Simulation summary

Formula	Symmetry	System	Theory	Remark	Result	measured
Cu₄Ni	-	thin film exposing the (001) face, ~11 Å thick ({311} of the parent cubic lattice), outermost Cu replaced by Ag	BLYP	-	electron work function 3.8 eV	-
Sn₂SiGe₃	P3m1	neutral Si monovacancy (V(Si)) (next to 4 Sn), supercell of 36 atoms	AM05	doubtful	M_tot per cell 0.222 μB; largest on-site spin moment 0.032 μB	-
HfZr3O8	Amm2	neutral Zr vacancy (site 1 of 2), 24-atom cell, from the pure elements	PBEsol	doubtful	formation enthalpy 17.1 eV	-
LaOBiTe₂	P4/nmm	-	r2SCAN+D4	-	computed lowest direct band-gap energy E_dir 0.910 eV	-
SnTi₃O₈	C222	-	PBE	-	elastic-constant Debye temperature TD 482.4 K	-
γ′-AlCu₃(001) surface	-	9.0 Å slab	r2SCAN	doubtful: it includes the strain energy of another functional's geometry	surface energy σ 1.5 J/m^2	-
ordered Hf₀.₅Ti₀.₅N(001) surface	Pmmn	12.5 Å slab	PBE	-	electron work function 3.6 eV	-
GaSc₅N₆(100) surface	C2/m	20.3 Å slab	WC	doubtful: it includes the strain energy of another functional's geometry	surface energy σ 1.3 J/m^2	-
CsCl-type ruthenium aluminide(110) surface	-	4.2 Å slab	LDA	doubtful: it includes the strain energy of another functional's geometry	surface energy σ 2.8 J/m^2	-
MnFePdNi	P4mm	-	SevenNet-0 (machine-learned potential)	-	heat of formation 0.1 eV/atom	-
ordered In₀.₅Ga₀.₅Se	P3m1	two-dimensional (2D) nanosheet, 4 ML	LDA	-	orientationally averaged effective hole mass (harmonic average) 1.383 m0	-
iron(II) fluoride(001) surface	P4₂/mnm	7.1 Å slab	PBE	not the ground state	magnetic moment 1.3 μB per atom	-
ZnGePAs	R3m	substitutional Al on the Zn site (Al(Zn)), 25% Al-doped	revPBE	-	electronic density of states near the Fermi level (within about 0.4 eV) 0.227 states/eV per atom	-
boron nitride	P6̄m2	two-dimensional (2D) nanosheet, 1-layer-thick film	rev-vdW-DF2	-	orientationally averaged effective hole mass (harmonic average) 0.649 m0	-
CdCa₂Ge	Fmmm	-	PBE	-	heat of formation -0.5 eV/atom	-
zinc germanium nitride	R3̄m	-	PBE	-	unit cell dimension a 2.991 Å; c-axis lattice parameter 15.28 Å	-
KAu4Ge2	I4/mcm	-	r2SCAN	doubtful	electronic density of states near the Fermi level (within about 0.4 eV) 0.301 states/eV per atom	-
Ti₂HfBa₃O₉	P3̄m1	-	WC	-	atomic volume 13 Å^3/atom	-
WNbSi₄(010) surface	P2₁/m	4.6 Å slab	PBEsol	-	electron work function 4.3 eV	-
ordered In₀.₇₅Al₀.₂₅P	P4̄2m	substitutional Pb on the Al site (Pb(Al)), -2.4% biaxial strain in the (001) plane, 1/4 doping	PBEsol	-	substitution energy E_sub 2.4 eV	-
full-Heusler AlMn₂V(110) surface	-	6.2 Å slab	PBE	doubtful	avg. NN distance rNN 2.501 Å; film thickness measured between the outermost atomic centers 4.490 Å; smallest interatomic separation 2.473 Å	-
ordered NiGe₀.₅Si₀.₅	Pmm2	neutral interstitial H atom (Hᵢ), supercell of 32 atoms	PBE	-	maximum host-atom displacement 0.278 Å	-
Ga₃Zr(100) surface	I4/mmm	7.7 Å slab	PBEsol	-	electron work function 4.2 eV	-
Nb₃N₅(001) surface	Cmcm	15.5 Å slab	PBE	-	surface energy σ 1.4 J/m^2	-
ordered GaAs₀.₅Sb₀.₅(112̄0) surface	P3m1	10.6 Å slab	PBEsol	doubtful: it includes the strain energy of another functional's geometry	surface energy σ 0.5 J/m^2	-
WNb(010) surface	Cmmm	15.9 Å slab	SevenNet-0 (machine-learned potential)	-	surface energy σ 2.7 J/m^2	-
NiCoSi₄(101) surface	P4/mmm	12.3 Å slab	PBEsol	-	electron work function 4.9 eV	-
ordered Ga₀.₅Al₀.₅P	P4̄m2	neutral Ga monovacancy (V(Ga)), supercell of 32 atoms	PBE	doubtful: the moment doesn't fit the electron count, so bands are partly filled on this k-mesh	M_tot per cell 1.889 μB; largest on-site spin moment 0.169 μB	-
herzenbergite (tin monosulfide)	-	-	optB86b-vdW	doubtful: it includes the strain energy of another functional's geometry	heat of formation -0.6 eV/atom	formation enthalpy = -105 kJ/mol
ordered InAs₀.₂₅P₀.₇₅	P4̄3m	neutral As monovacancy (V(As)), vs. pure elements, 32 atoms/cell	PBEsol	doubtful: it includes the strain energy of another functional's geometry	formation enthalpy 2.9 eV	-
Lu2S3	R-3c	(0001) surface, 6.0 Å film	HSE06@PBE	-	computed bandgap 2.8 eV	bulk Lu2S3 (R-3c): band gap = 3.44 eV (295 K, optical absorption edge)
Ga₆Te₃Se₂S	-	two-dimensional (2D) nanosheet	r2SCAN	doubtful: the cell and its end members may not have kept one structure	ΔE_mix vs. isostructural 2D Ga₂TeSe and 2D Ga₂TeS -1.840 meV/atom	-